AlGa intermetallic (space group #63)
functional: SG4
lowest ω_opt(Γ) (< 0 if imaginary): -65.18 1/cm

ScSi2 (scandium disilicide) (space group #63), sheared by +4.5% between the [010] and [100] axes
functional: r²SCAN+D3(BJ)
average DOS within approximately ±0.2 eV of the Fermi level: 0.349 states/eV per atom
strain energy per atom: 9.083 meV atom⁻¹
τ_shear: 3.911 GPa

FeIrNiGa intermetallic (space group #216)
functional: TM
mean atomic volume: 12.6 A^3/atom

Cs2NaYbCl6 (space group Fm-3m), -2.4% biaxial strain in the (001) plane
functional: HSE06
CBM effective mass: 1.11 m_e

InAl7As7Bi (space group #8)
functional: PBEsol
calculated electronic band gap: 0.63 eV

barium strontium lead selenide (BaSrPb2Se4) (space group #10)
functional: LDA
mean atomic volume: 29.7 A^3/atom

Li3MgCd4 (space group P-4m2)
functional: PET-OMAD-S (machine-learned potential)
E_form: -0.25 eV per atom

Sc2SbAs (space group R-3m)
functional: OFR2
mean atomic volume: 22.3 A^3/atom

MgLa2Cu3Al4 intermetallic (space group #115), biaxial ε_∥ = -2.4%, (100) plane
functional: HSE06
calculated electronic band gap: 0.00 eV

Cs2Ba2AsSb (space group #99)
functional: LDA
m_h* (harmonic average over directions): 0.788 m_e

Ti3MoCo2Cu2 (space group P4mm)
functional: r2SCAN
stiffness matrix element C33: 229.4 GPa
stiffness matrix element C44: 100.3 GPa
Poisson's ratio (Voigt–Reuss–Hill average): 0.322
longitudinal sound velocity v_l (polycrystalline): 6.073 km s⁻¹
isotropic aggregate V_S: 3.114 km s⁻¹
Debye characteristic temperature from elastic data: 437.3 K

magnesium zinc molybdenum nitride (MgZnMo2N4) (space group #164), under uniaxial strain of -3.6% in the [0001] direction
functional: PET-OMat-S (machine-learned potential)
strain energy per atom: 23.31 meV atom⁻¹
σ_uniaxial (tensile > 0): -21.23 GPa

Ti3WC2N2 (space group #166)
functional: RPA@r²SCAN
E_form: -1.12 eV per atom

Sc2Si4O11 (space group #2), under uniaxial strain of -0.8% in the [100] direction
functional: evGW@r²SCAN
calculated electronic band gap: 8.29 eV

GdZnAsO (space group P4/nmm)
functional: HSE06
net magnetization: 1.75 Bohr magnetons per atom

CS2 (carbon disulfide) (space group #136), pressurized to 0.5 GPa
functional: r²SCAN+rVV10
calculated electronic band gap: 2.89 eV

MnFePtNi9 intermetallic (space group #99)
functional: r2SCAN
net magnetization: 1.11 Bohr magnetons per atom

manganese ruthenium silicide (MnRu5Si4) (space group #123)
functional: r2SCAN
remark: not the ground state; doubtful
electron spin polarization in an energy window around E_F: 54.74 %

CaYCo2Si (space group Imm2)
functional: MS1
E_form: -0.19 eV per atom

Pd2CoIn intermetallic (space group #123)
functional: r²SCAN+rVV10
mean atomic volume: 15.2 A^3/atom

PbBiAsSe5 (space group #2)
functional: HISS
remark: doubtful
CBM effective mass: 0.95 m_e

Na2ZrSO6 (space group #148)
functional: PBEsol
mean atomic volume: 10.2 A^3/atom

WB2 (tungsten diboride) (space group #166)
functional: optB86b-vdW
average DOS within approximately ±0.2 eV of the Fermi level: 0.138 states/eV per atom

Mo3Pt5 intermetallic (space group #25), under uniaxial strain of +3.6% in the [100] direction
functional: MEAM (force field)
mean atomic volume: 15.0 A^3/atom

BaPdGa intermetallic (space group #14)
functional: SevenNet-0 (machine-learned potential)
lowest ω_opt(Γ) (< 0 if imaginary): 43.34 1/cm

Ti3Ni4Ge4 (space group Immm)
functional: r2SCAN
longest Ti bond length in the first coordination shell: 2.774 Å

tantalum molybdenum selenide (TaMo3Se8) (space group #187), biaxial ε_∥ = -1.6%, (0001) plane
functional: rev-vdW-DF2
mean atomic volume: 20.4 A^3/atom

SiO2 (silica) (space group #182), under uniaxial strain of -1% in the [1-100] direction
functional: SCAN
calculated smallest direct gap: 6.140 eV
measured: unstrained SiO2 (P42/mnm): optical gap = 8.75 eV (single crystal, 290 K, optical absorption threshold)

Ag2ZnSiS4 (space group #7), pressurized to 1.5 GPa
functional: r2SCAN
calculated smallest direct gap: 2.425 eV
measured: Ag2ZnSiS4 (monoclinic, Pc) at ambient pressure: band gap = 3.28 eV (direct)

Hf2Mn (space group I4/mmm)
functional: HSE06
average DOS within approximately ±0.2 eV of the Fermi level: 0.878 states/eV per atom
⟨v_F⟩: 3.221 10⁵ m/s
G_Hill: 73.13 GPa
VRH Young's modulus: 184.6 GPa
stiffness matrix element C11: 277.6 GPa
stiffness matrix element C12: 59.48 GPa

HfO2 (hafnium oxide) (space group #137), sheared by +1.5% between the [001] and [110] axes
functional: HSE06+BSE
refractive index at 589 nm including excitonic effects: 2.251
measured: unstrained HfO2 (phase not stated): refractive index = 1.95 (infrared)

C2N2Te (space group #64)
functional: HSE06+D3
calculated smallest direct gap: 4.285 eV
median photon energy of the optical transitions: 8.682 eV